{"compound": "strontium aluminum niobate (Sr₂AlNbO₆)", "space_group": "Fm-3m, #225", "observed": "a = 7.786 Å (experimental cell edge)", "method": "HSE06", "density [g/cm³]": 5.538, "mean nearest-neighbour distance [angstrom]": 2.086, "lattice parameter along the a axis [angstrom]": 7.770, "mean Sr-site bond distance (CN = 12) [angstrom]": 2.747}